crystal & symmetry & expt. & theory & result \\
\hline
KBaScF$_{6}$ & P$\bar{3}$1c & - & r2SCAN & formation energy -3.95 eV/atom \\
Y$_{4}$Pd$_{6}$Pt$_{7}$ & Im$\bar{3}$m & - & r2SCAN & field gradient Vzz (Y) 3.21 ×10²¹ V/m²; field gradient's asymmetry (Y) 0.00; field gradient Vzz (Pd) -6.90 ×10²¹ V/m²; field gradient's asymmetry (Pd) 0.00; quadrupole coupling size (Pd) 110 MHz; highest NQR line (Pd) 33.0 MHz \\
LiSr2BiS4 & Imma & - & HSE06 & calculated least direct gap 2.72 eV; calculated band gap with spin-orbit coupling 2.13 eV; calculated least direct gap with spin-orbit coupling 2.14 eV \\
GaSnO(BO$_{3}$) & Pnma & - & r2SCAN & electrons per atom (filled shells, Ga 4s) 0.5; band centre from the valence band top (filled shells, Ga 4s) -7.36 eV; electrons per atom (filled shells, Ga 4p) 0.8; band centre from the valence band top (filled shells, Ga 4p) -5.45 eV; electrons per atom (filled shells, Sn 5s) 1.6; band centre from the valence band top (filled shells, Sn 5s) -4.07 eV \\
Cs$_{2}$SrEuSb$_{2}$ & P$\bar{4}$m2 & - & r²SCAN+rVV10 shifted to the HSE06 gap & refractive index at 589 nm (across c) 2.69; refractive index at 589 nm (along c) 2.65 \\
NaTlCeCl6 & P-31c & - & r²SCAN+rVV10 & distance to the next valence band 0.34 eV \\
Hf$_{2}$GaAl$_{5}$ & Pbam & - & r2SCAN & field gradient Vzz (Ga) 6.79 ×10²¹ V/m²; field gradient's asymmetry (Ga) 0.03; quadrupole coupling size (Ga) 28.1 MHz; highest NQR line (Ga) 14.0 MHz \\
ScTiNi$_{4}$Ga$_{2}$ & P$\bar{6}$m2 & - & r2SCAN & plasma frequency 4.05 eV; rms Fermi velocity 3.39 ×10⁵ m/s; resistivity times mean free path 11.0 ×10⁻¹⁶ Ω m²; lowest plasma frequency 2.84 eV; highest plasma frequency 4.53 eV; resistivity times mean free path along best axis 8.88 ×10⁻¹⁶ Ω m² \\
Y$_{4}$CNS$_{2}$ & P$\bar{3}$m1 & - & r2SCAN & absorption of a small sphere in water (400 to 700 nm) 12 μm²/μm³; absorption of a small sphere in water (700 to 1350 nm) 12 μm²/μm³ \\
SrPtZn$_{11}$ & C2/m & - & r2SCAN & reflectance (450 nm) 65 %; reflectance (550 nm) 67 %; reflectance (633 nm) 70 %; reflectance (650 nm) 70 % \\
Sc$_{6}$ZnAs$_{2}$ & P$\bar{6}$2m & - & r2SCAN & states at the Fermi level per eV per atom of its element (Sc 3d) 0.57; states at the Fermi level per eV per atom of its element (Zn 3d) 0.020; states at the Fermi level per eV per atom of its element (As 4s) 0.005; states at the Fermi level per eV per atom of its element (As 4p) 0.067 \\
La2(HPO3)3·2H2O & P-1 & - & r2SCAN & electrons per atom (filled shells, La 5d) 1.1; band centre from the valence band top (filled shells, La 5d) -3.05 eV; electrons per atom (filled shells, La 4f) 0.2; band centre from the valence band top (filled shells, La 4f) -1.98 eV; electrons per atom (filled shells, H 1s) 0.7; band centre from the valence band top (filled shells, H 1s) -4.61 eV \\
Zr$_{6}$Zn$_{23}$C & Fm$\bar{3}$m & - & r2SCAN & elastic constant (C11) 164 GPa; elastic constant (C12) 93.7 GPa; elastic constant (C44) 80.1 GPa \\
6H-RbNiF$_{3}$ & - & net moment = 0.151 μB/atom (at 4.2 K, from the saturation magnetisation, on a single crystal) & r²SCAN+U & magnetic moment 0.13 μB/atom \\
Ag$_{3}$TeSe & R32 & - & r2SCAN & reflectance (450 nm) 28 %; reflectance (550 nm) 34 %; reflectance (633 nm) 40 %; reflectance (650 nm) 41 % \\
TiPd$_{2}$CuAu & P2$_{1}$/m & - & r2SCAN & wavelength (dip in reflectance) 520 nm; reflectance (dip in reflectance) 55 % \\